crystal	symmetry	case	lab value	functional	remark	result
K$_5$Sr$_2$Bi$_3$	I4/mmm	-	-	DFT (r2SCAN)	-	theoretical density 3.777 g cm⁻³; mean distance to the closest neighbouring atom 3.600 Å; unit cell dimension a 5.807 Å; cell parameter along the c axis 26.02 Å; mean first-shell distance at the K site 3.904 Å
Li$_4$TiO$_4$	Cmcm	-0.5% strain applied along the [001] axis	-	rigid-ion Morse (force field)	-	mean atomic volume 10.1 A^3/atom
NbN	Fm-3m	on the lattice of ZrN	unstrained NbN (Fm-3m): Poisson's ratio = 0.26 (sound velocity), Debye temperature = 363 K (calorimetric, heat capacity); unstrained NbN (hexagonal epsilon-NbN, P63/mmc): longitudinal speed of sound = 8.77 km/s (ceramic, 300 K, ultrasonic interferometry), transverse speed of sound = 4.91 km/s (ceramic, 300 K, ultrasonic interferometry)	DFT-PBEsol	-	Poisson's ratio (Hill) 0.280; longitudinal acoustic velocity (polycrystalline average) 6.542 km/s; speed of sound (shear waves, polycrystal) 3.614 km/s; Debye temperature from elastic constants 526.5 K
CoZn$_3$O$_4$	Pm	-	-	hybrid DFT (HSE06)	-	largest on-site spin moment 2.459 μ_B
KSrFe4As4	C2/m	-	-	rSCAN	-	N(E) within ~0.2 eV of E$_F$ 0.766 states/eV per atom
ZB InAs	-	-1% strain applied along the [001] axis	-	GFN1-xTB (tight binding)	-	strain energy 0.200 meV/atom; applied uniaxial stress (σ > 0 for tension) -0.228 GPa
MgHfO$_3$	Pnma	-	-	DFT-PBEsol	-	enthalpy of formation -3.24 eV per atom
LaY3O6	R3	+2.4% biaxial strain in the (0001) plane, other dimensions held	-	HSE06@PBE	-	calculated E$_{gap}$ 5.71 eV
InGaSe2	P4/mmm	-	-	RPBE	-	mean atomic volume 24.7 A^3/atom
AlB$_5$N$_6$	Amm2	-	-	rev-vdW-DF2	-	unit cell dimension a 6.642 Å; lattice constant b 2.595 Å; cell parameter along the c axis 13.78 Å; theoretical density 2.309 g cm⁻³; mean distance to the closest neighbouring atom 1.477 Å
monoclinic In$_2$Ge$_2$O$_7$	-	-	-	DFT (LDA)	doubtful	directionally averaged hole effective mass (harmonic mean) 1.269 m_e
ordered InP$_{0.5}$Sb$_{0.5}$	R$\bar{3}$m	-	-	DFT-PBEsol	-	mean atomic volume 24.2 A^3/atom
O3-NaCoO$_2$	R$\bar{3}$m	+2% strain applied along the [1$\bar{1}$00] axis	-	WC	-	mean atomic volume 9.5 A^3/atom
BaCaTi$_2$O$_6$	Fm$\bar{3}$m	-	-	DFT-PBEsol	-	theoretical density 5.127 g cm⁻³; mean distance to the closest neighbouring atom 2.117 Å; unit cell dimension a 7.820 Å; mean distance between the calcium site and the 12 closest atoms 2.765 Å
IrCoNi$_2$Si$_4$	Pm	+2.4% biaxial (001) strain at constant perpendicular cell length	-	DFT-PBEsol	-	mean distance to the closest neighbouring atom 2.322 Å; shortest Si–X distance (X in the first shell) 2.278 Å; distance from silicon to the furthest atom in its first coordination sphere 2.777 Å
Sb$_4$As$_3$I$_3$	C2/m	-	-	PBE+D3(BJ)	-	shortest Sb–X distance (X in the first shell) 2.799 Å; distance from antimony to the furthest atom in its first coordination sphere 3.581 Å
CsCl-type RhAl	-	-	-	DFT (r2SCAN)	-	N(E) within ~0.2 eV of E$_F$ 0.236 states/eV per atom; VRH shear modulus G 106.4 GPa; Young's modulus (Voigt–Reuss–Hill average) 274.3 GPa; elastic stiffness c11 331.3 GPa; elastic stiffness c12 158.6 GPa; elastic stiffness c44 122.4 GPa
Al$_2$SnWO$_8$	Cm	-	-	PET-MAD-S 1.6 (machine-learned potential)	-	lowest Γ-point phonon frequency excluding acoustic modes (imaginary reported as negative) 52.33 cm⁻¹
Pd$_4$Al$_3$Si	R3	constrained to the Pd$_4$Ga$_3$Si lattice	-	DFT-PBE	-	mean distance to the closest neighbouring atom 2.558 Å; mean distance between the aluminum site and the 13 closest atoms 2.836 Å
Pb	Im$\bar{3}$m	-	Pb (Fm-3m): plasma energy = 7.36 eV (Drude fit by eye to infrared optical constants)	optB86b-vdW	-	N(E) within ~0.2 eV of E$_F$ 0.584 states/eV per atom; mean magnitude of the group velocity on the Fermi surface 13.24 10⁵ m/s; Drude plasma energy ħω_p averaged over directions 9.550 eV; (ρλ)_avg over directions 7.597 10⁻¹⁶ Ω m²
TaV$_2$ Laves phase	Fd$\bar{3}$m	+2% strain applied along the [001] axis	-	MACE-MPA-0 (machine-learned potential)	without LO-TO splitting	top zone-centre optical mode 238 cm⁻¹
VSnSSe3	Pm	on the lattice of VPtSSe3	-	DFT-PBE	-	magnetic moment 0.18 μ_B/atom
beta-brass (CuZn)	Pm$\bar{3}$m	-	C44 = 82.4 GPa (single crystal), Poisson's ratio = 0.356 (298 K, adiabatic, Hill average of single-crystal elastic constants, ultrasonic)	DFT-PBE	-	elastic stiffness c44 83.31 GPa; Poisson's ratio (Hill) 0.367
Ga$_2$AlAs$_3$	P6$_3$mc	-	-	DFT-PBE	-	relative energy vs. the P3m1 ordering with 17% heteroatomic pairs 0.825 meV/atom